Simulation summary

BaAl$_2$SnO$_6$ [R$\bar{3}$, no. 148] was studied in PBEsol, where its formation energy equals -2.7 eV per atom. Sn$_7$S$_5$SeTe [R3m, no. 160] was studied in GAM (remark: doubtful), where its hole eff. mass (directional harmonic avg.) equals 0.267 m0. HfZr2N3 [P21/m] was studied in HSE06, where its density of states within about 0.4 eV of the Fermi energy equals 0.261 states/eV per atom. Within MGGAC, Mg3Cd2S2Te3 [Cm] is found to have a theoretical band gap E$_g$ of 2.4 eV. Within PET-OMAD-S+D3(BJ) (machine-learned potential), C$_4$Te$_6$ [P2$_1$/c, no. 14] (pressurized to 4 GPa) is found to have a volume per atom of 20 Å³ per atom. Within evGW@r2SCAN, TiGa$_2$F$_8$ [C2/m, no. 12] is found to have a theoretical smallest valence-to-conduction band gap at the same k-point of 6.894 eV. Rb2PbCl4 [C2/m] was studied in PET-OMat-S (machine-learned potential) (remark: doubtful: it relaxed to a cell whose proportions differ from the given one's by over 8%; without LO-TO splitting), where its highest phonon wavenumber at q = 0 (without LO–TO splitting) equals 202 1/cm. Within PBEsol, Cs$_2$K$_2$HgSb$_2$ [R$\bar{3}$m, no. 166] is found to have a m$_e$* of 0.28 m0. Ti8Al4CN3 [P-3m1] (-2% uniaxial strain along [1-100]) was studied in r2SCAN, where its mean transverse normal strain equals 0.403 %. Hf$_2$SnGeO$_8$ [I$\bar{4}$m2, no. 119] (+0.75% shear deformation between [110] and [001]) was studied in PBEsol (remark: doubtful), where its hole eff. mass (directional harmonic avg.) equals 1.602 m0. Ti$_5$Sn [Cmmm, no. 65] was studied in r2SCAN (remark: doubtful: the average over energy may be far from the value at the Fermi level itself, and can even change the other way), where its density of states within about 0.2 eV of the Fermi energy equals 1.064 states/eV per atom. BaFeO$_2$H [P4/mmm, no. 123] was studied in PBEsol, where its net magnetization equals 0.6 μB/atom. Within mBEEF, Pb$_2$Ti$_2$O$_5$ [Pmmm, no. 47] is found to have a density of states within about 0.2 eV of the Fermi energy of 0.295 states/eV per atom. La$_5$Y$_3$Sb$_8$ [R$\bar{3}$m, no. 166] was studied in PET-OMAD-S (machine-learned potential), where its formation energy equals -1.1 eV per atom. Within SevenNet-0 (machine-learned potential), W2FeB2 [P4/mbm] is found to have a formation energy of -0.5 eV per atom. Within MACE-MPA-0 (machine-learned potential), Nb6FeBi2 [P-62m] (-4.5% biaxial strain in the (11-20) plane) is found to have an energy relative to the unstrained structure of 38.99 meV/atom and a direction-averaged in-plane stress σ$_{ip}$ (positive for tension) of -5.827 GPa. Ag$_{12}$In$_3$Bi [Im$\bar{3}$m, no. 229] (uniaxial strain ε = -1.2% along [001]) was studied in MS1 (remark: doubtful: the k-mesh, or the interpolation on it, may be too coarse), where its density of states within about 0.4 eV of the Fermi energy equals 0.298 states/eV per atom. Within PBEsol, Pt2PbSn [Fdd2] is found to have a theoretical band gap E$_g$ of 0.0 eV. Within r2SCAN+D3(BJ)-ATM, C$_5$H$_4$N$_2$O$_3$S$_2$ [P$\bar{1}$, no. 2] is found to have a volume per atom of 11 Å³ per atom. As measured, it has a volume of 11.38 Å³/atom (293 K, diffraction). Ir$_2$Cu$_2$Al$_3$ [I4mm, no. 107] was studied in PET-OMat-S (machine-learned potential) (remark: without LO-TO splitting), where its highest phonon wavenumber at q = 0 (without LO–TO splitting) equals 360 1/cm. Within PET-MAD-S 1.6 (machine-learned potential), KAuCdSe$_2$ [P2/c, no. 13] is found to have a formation energy of -0.8 eV per atom. Within LDA, Hf$_2$Co$_3$Ni$_4$ [C2/m, no. 12] is found to have a net magnetization of 0.2 μB/atom. Cd$_3$SnSe$_3$Te [Amm2, no. 38] was studied in r2SCAN, where its volume per atom equals 25 Å³ per atom. Within HSE06, MnCoZn2 [I4/mmm] (at 3 GPa) is found to have a volume per atom of 13 Å³ per atom. Within HSE06, Li$_3$NbS$_2$Se$_2$ [Cmm2, no. 35] is found to have a volume per atom of 29 Å³ per atom. Within Stillinger-Weber (force field), Hg$_3$SSe$_2$ [P3m1, no. 156] (uniaxial strain ε = -2% along [0001]) is found to have a volume per atom of 27 Å³ per atom. HfGeO4 [Cm] was studied in LAK (remark: doubtful), where its hole eff. mass (directional harmonic avg.) equals 7.386 m0. Within SevenNet-l3i5 (machine-learned potential), MnV$_5$Cr$_2$ [I4/mmm, no. 139] (at the lattice parameters of TiV$_5$Cr$_2$) is found to have a single-crystal elastic constant C44 of 41.90 GPa, a ν$_H$ of 0.356, an isotropic aggregate V$_P$ of 5.733 km/s, a polycrystalline shear wave velocity of 2.708 km/s and a Debye temperature from elastic constants of 383.4 K. Within HSE06, In$_3$Ga$_2$P$_3$Sb$_2$ [Imm2, no. 44] (at the lattice parameters of In$_3$Ga$_2$As$_3$Sb$_2$) is found to have a theoretical band gap E$_g$ of 0.2 eV. ZnY$_2$GeN$_4$ [I$\bar{4}$2m, no. 121] was studied in vdW-DF2, where its single-crystal elastic constant C13 equals 83.35 GPa, its single-crystal elastic constant C33 equals 132.2 GPa, its single-crystal elastic constant C44 equals 36.78 GPa, its ν$_H$ equals 0.353, its isotropic aggregate V$_P$ equals 5.422 km/s and its polycrystalline shear wave velocity equals 2.586 km/s. C$_{16}$H$_{22}$N$_2$O$_4$S [P1, no. 1] (pressurized to 2 GPa) was studied in optB88-vdW, where its hole eff. mass (directional harmonic avg.) equals 1.082 m0. Within r2SCAN, PbMg$_2$Se$_2$Te [Immm, no. 71] (uniaxial strain ε = +1.5% along [001]) is found to have a volume per atom of 26 Å³ per atom.